DFT results

Task: estimate the GFN1-xTB (tight binding) result for NbSi4C5 (space group I-4).
Answer: bulk elastic modulus 182 GPa

Task: estimate the r²SCAN+D3(BJ) result for SiP (space group R-3m).
Answer: a 3.516 Å, c lattice constant 22.62 Å, calculated density 2.430 g/cm3, average nearest-neighbour interatomic distance 2.255 Å, min. P–1NN distance 2.255 Å and distance from P to its farthest first-shell neighbor 2.255 Å
In the lab, SiP (Cmc21) shows a density of 2.4 g/cm³ (powder).

Q: What does HSE06 give for SrSnH<sub>6</sub> (space group Fm-3m)?
A: The calculated density is 2.350 g/cm3, the average nearest-neighbour interatomic distance is 1.910 Å, the a is 8.435 Å and the avg. 1NN shell distance (H site) is 1.843 Å.

Task: estimate the r²SCAN+rVV10 result for Pb<sub>2</sub>LaNbO<sub>6</sub> (space group I4/m).
Answer: electron band mass 0.35 m_0

Q: What does RPA@r²SCAN give for LiAgO (space group F-43m)?
A: The ΔE<sub>mix</sub> vs. Fm-3m Li<sub>2</sub>O and Fm-3m Ag<sub>2</sub>O is 224.8 meV atom⁻¹.

Task: estimate the r²SCAN result for ordered Sc<sub>2</sub>In<sub>0.5</sub>Al<sub>0.5</sub> (space group P-6m2) (shear strain of +4.5% between the [0001] and [1-100] directions).
Answer: density of states N(E) averaged over approximately E<sub>F</sub> ± 0.2 eV 1.259 states/eV per atom, elastic strain energy 6.934 meV atom⁻¹ and shear component of the stress tensor 2.228 GPa

Task: estimate the PBEsol result for MnFe<sub>2</sub>Pt<sub>3</sub> (space group P2/m) (in the MnFe<sub>2</sub>Ni<sub>3</sub> lattice) (remark: doubtful; without LO-TO splitting).
Answer: top zone-centre optical mode 379 cm⁻¹

Q: What does r²SCAN give for KRbMg<sub>2</sub>P<sub>2</sub> (space group P4mm)?
A: The calculated density is 2.514 g/cm3, the average nearest-neighbour interatomic distance is 2.903 Å, the a is 4.465 Å, the c lattice constant is 7.788 Å and the mean distance d<sub>avg</sub> of the 9 nearest atoms from the Rb site is 3.550 Å.

Task: estimate the PET-OMAD-S (machine-learned potential) result for MgRh<sub>2</sub>Si (space group Fm-3m) (remark: without LO-TO splitting).
Answer: top zone-centre optical mode 357 cm⁻¹

Task: estimate the CHGNet 0.3.0+D3(BJ) (machine-learned potential) result for In<sub>3</sub>Ga<sub>3</sub>Sb<sub>2</sub>P<sub>4</sub> (space group Cm).
Answer: V/N 24.6 Å³ per atom

Task: estimate the r²SCAN result for WSnO4 (space group Pnna) (+2.25% biaxial strain in the (100) plane) (remark: without LO-TO splitting).
Answer: top zone-centre optical mode 970 cm⁻¹
When unstrained WSnO4 (Pnna) is measured, the highest zone-centre phonon is 778 cm⁻¹ (powder, micro-Raman spectroscopy).

Q: What does r²SCAN+D3(BJ) give for C<sub>2</sub>F<sub>4</sub> (space group P2<sub>1</sub>/c) (under 1 GPa)?
A: The V/N is 11.3 Å³ per atom.

Q: What does PBEsol give for ZrGaAl<sub>2</sub> (space group I4/mmm) (under 20 GPa)?
A: The V/N is 15.0 Å³ per atom.

Task: estimate the LDA result for Ru2Rh4InGa5 (space group I4/mmm).
Answer: density of states N(E) averaged over approximately E<sub>F</sub> ± 0.4 eV 0.371 states/eV per atom

Task: estimate the PBEsol result for ZrO<sub>2</sub> (space group C2/m).
Answer: V/N 14.7 Å³ per atom
In the lab, ZrO2 (P21/c) shows a volume of 11.74 Å³/atom (diffraction).

Task: estimate the PBEsol result for SrAg2Te2 (space group I4/mmm).
Answer: Debye characteristic temperature from elastic data 168.2 K

Q: What does PET-MAD-S 1.6 (machine-learned potential) give for KTlPb<sub>2</sub>Cl<sub>6</sub> (space group R3)?
A: The heat of formation is -1.54 eV per atom.

Task: estimate the PET-MAD-S 1.6 (machine-learned potential) result for MgIn2GeN4 (space group I-4).
Answer: V/N 13.6 Å³ per atom

Task: estimate the PBEsol result for Sc<sub>3</sub>Pt<sub>2</sub>Al (space group Immm) ((001) biaxial strain, ε = -1%).
Answer: lowest zone-center optical phonon frequency (negative if imaginary) 59.75 cm⁻¹

Task: estimate the HSEsol result for Co<sub>4</sub>Al<sub>2</sub>InGe (space group Pmmm) (remark: doubtful).
Answer: V/N 12.2 Å³ per atom

Q: What does r²SCAN give for beta-NaFeO2-type MgSiN<sub>2</sub> (uniaxial strain ∥ [100]: +2.4%, transverse dimensions constant)?
A: The average nearest-neighbour interatomic distance is 1.833 Å, the min. N–1NN distance is 1.738 Å and the distance from N to its farthest first-shell neighbor is 1.778 Å.

Task: estimate the PET-OMAD-S+D3(BJ) (machine-learned potential) result for CsKCaH<sub>4</sub> (space group I4mm).
Answer: lowest zone-center optical phonon frequency (negative if imaginary) 67.59 cm⁻¹

Q: What does TM give for Y3Sc5O4 (space group C2) (remark: doubtful: it includes the strain energy of another functional's geometry)?
A: The heat of formation is -2.00 eV per atom.

Task: estimate the LDA result for LaScGe2O7 (space group C2).
Answer: calculated band gap 3.96 eV

Task: estimate the HISS result for ordered Cd<sub>0.8</sub>Hg<sub>0.2</sub>S (space group I-4m2).
Answer: calculated E<sub>g</sub>^dir 2.130 eV

Q: What does optB86b-vdW give for Hf<sub>2</sub>SnS<sub>2</sub>Se<sub>4</sub> (space group P3m1) (under biaxial strain of +3% in the (0001) plane, other dimensions fixed)?
A: The calculated band gap is 0.54 eV.

Q: What does PET-OMat-S (machine-learned potential) give for Ga4C3 (space group R-3m)?
A: The V/N is 12.7 Å³ per atom.

Task: estimate the HSE06 result for RbMg<sub>4</sub>P<sub>2</sub>Sb (space group P4/mmm) (in the RbMg<sub>4</sub>P<sub>2</sub>As lattice).
Answer: calculated band gap 1.43 eV

Task: estimate the HSE06 result for ThNBr (space group P4/nmm) (-1.5% biaxial strain in the (001) plane) (remark: doubtful: it relaxed to a cell whose proportions differ from the given one's by over 8%).
Answer: calculated band gap 3.74 eV

Task: estimate the r²SCAN+D3(BJ)-ATM result for ZnGa<sub>6</sub>SiN<sub>8</sub> (space group P-42m) (remark: doubtful).
Answer: hole effective mass m<sub>h</sub>* harmonically averaged over directions 0.999 m_0

Q: What does revPBE0 give for Pb4SnS3Te2 (space group Imm2)?
A: The V/N is 30.8 Å³ per atom.

Task: estimate the PBEsol result for ScNbO<sub>4</sub> (space group C2/m).
Answer: V/N 13.6 Å³ per atom